compound	space group	theory	computed VBM–CBM gap [eV]	experiment
InGaF6	P-31c	HSE06 hybrid DFT	6.9	-
RbSc(SeO3)2	P6_3mc	GW (G0W0 from r2SCAN)	7.3	optical gap = 4.9 eV (298 K, UV-vis diffuse reflectance)
RaThSb2	R-3m	HSE06 hybrid DFT	0.4	-
WO(P2O7)	Pnma	r2SCAN+rVV10	2.5	-
Fr2TlGdF6	Fm-3m	HSE06 hybrid DFT	5.8	-
Cs2PaNpS4	P2/m	HSE06 hybrid DFT	0.0	-
RbAgRu2O8	C2/m	r2SCAN meta-GGA	0.0	-
Ba2CePaN4	P2/m	HSE06 hybrid DFT	0.0	-
Cs2CoVSe4	Fddd	HSE06 hybrid DFT	1.1	-
YMnC2	Amm2	r2SCAN meta-GGA	0.0	-
Ce5Gd2O13	R3m	HSE06 hybrid DFT	2.8	-
KNbS2	P6_3/mmc	GW (G0W0 from r2SCAN)	1.4	-
Sc2W3O12	P2/c	HSE06 hybrid DFT	4.9	-
BaMg4Mn6O15	Im-3m	HSE06 hybrid DFT	0.0	-
Cs3NaW2O8	P-3m1	HSE06 hybrid DFT	6.6	-
Sr4(CN2)N2	Pnma	HSE06 hybrid DFT	2.1	-
Ca6N3H2Br	P-3m1	HSE06 hybrid DFT	3.1	-
C14H10Cl4	P2_1	HSE06 hybrid DFT	4.7	-
Hf2CuBi3	P-4m2	HSE06 hybrid DFT	0.0	-
ZrMnFeSi2	I-4m2	r2SCAN meta-GGA	0.0	-
C16H20N10O8Zn	P-1	HSE06 hybrid DFT	4.5	-
Li3CuTe2	Ibam	HSE06 hybrid DFT	2.6	-
Ba2PaSe2S2	I4/mmm	r2SCAN+rVV10	0.1	-
erniggliite (Tl2SnAs2S6)	-	HSE06 hybrid DFT	1.7	optical gap = 1.68 eV (at an unstated temperature, by diffuse reflectance)
Mn3Cr2Ti(PO4)6	P1	HSE06 hybrid DFT	1.4	-
Ca5Mg4Ga	P4/mmm	r2SCAN meta-GGA	0.0	-
SrCoIn4	Cmcm	r2SCAN meta-GGA	0.0	-
C8H4CaO4	P2_1/c	HSE06 hybrid DFT	5.2	-
pyrite-type rhodium dioxide	-	r2SCAN meta-GGA	0.0	-
SrAlGeF	P4/nmm	HSE06 hybrid DFT	0.0	-
Pt2PdGa	Fmmm	r2SCAN meta-GGA	0.0	-
Ba6La2Al4O15	P2/c	HSE06 hybrid DFT	5.7	-